Simulation summary

## ScAl2(10-10) slab [#194], film 9.2 angstroms in thickness
HISS results
work function Φ: 3.6 eV

## barium pyrovanadate (Ba2V2O7) [#12], Y_{Ba}, 25% Y substitution
HSE results
calculated widest gap in the density of states around E_F: 3.960 eV
calculated ε(lowest unoccupied) − ε(highest occupied): 0.170 eV
M_tot per cell: 1 μ_B
highest spin moment of any atom: 0.363 μ_B
observed: undoped Ba2V2O7 (P-1): band gap 3.09 eV (powder, UV-visible absorption edge)

## Sc2S2Te [Immm], (010) surface, 12.6 Å film
MACE-MPA-0 (machine-learned potential) results
surface energy: 0.3 J/m^2

## BaVO2H [#123]
HISS results
highest spin moment of any atom: 1.607 μ_B

## LaSc2O4 [I41/amd], Lu substituting for Sc, 1 in 8
GGA-PBEsol results
ΔE_sub: 0.2 eV

## Mn2PtPd [#47]
OFR2 results
remark: not the ground state; doubtful: it includes the strain energy of another functional's geometry
heat of formation: -0.3 eV atom⁻¹

## Ru2CoCuAl2(101) slab [#123], film 8.3 angstroms in thickness
r²SCAN+rVV10 results
work function Φ: 4.3 eV

## VFe2Pd6 [#69]
MACE-MPA-0 (machine-learned potential) results
remark: without LO-TO splitting
maximum zone-center phonon frequency (no LO-TO splitting): 237 cm-1

## La2PtCuGe4(010) slab [#38], film 6.5 angstroms in thickness
GGA-PBEsol results
electronic density of states near the Fermi level (within about 0.2 eV): 0.663 states/eV per atom

## LaY3Hf2Zr2O14 [#12]
r²SCAN results
ΔH_mix relative to LaY3Hf4O14 (R-3m) and LaY3Zr4O14 (R-3m): -0.045 meV/atom

## YHfNi2Al4 [#38]
OFR2 results
remark: doubtful: it includes the strain energy of another functional's geometry
heat of formation: -0.6 eV atom⁻¹

## TiTaNb2Co8 [#115], v_{Nb}^×, 24 atoms per supercell, pure elements as reference
BEEF-vdW results
remark: doubtful: it includes the strain energy of another functional's geometry
ΔE_f: 2.8 eV

## Ag5Al4 [#139], v_{Ag}^× (next to 6 Ag and 6 Al), Al-rich environment, 27 atoms per supercell
SG4 results
remark: doubtful: it includes the strain energy of another functional's geometry
ΔE_f: 0.8 eV

## CuAl4 [#139]
r²SCAN+rVV10 results
remark: doubtful: the k-mesh, or the interpolation on it, may be too coarse
electronic density of states near the Fermi level (within about 0.4 eV): 0.296 states/eV per atom

## PtTe [R-3m], Re substituting for Pt, 1 in 14
HSE results
remark: doubtful: it includes the strain energy of another functional's geometry
ΔE_sub: 2.5 eV

## V3Rh2Pt(110) slab [#123], film 5.7 angstroms in thickness
r²SCAN results
electronic density of states near the Fermi level (within about 0.2 eV): 1.136 states/eV per atom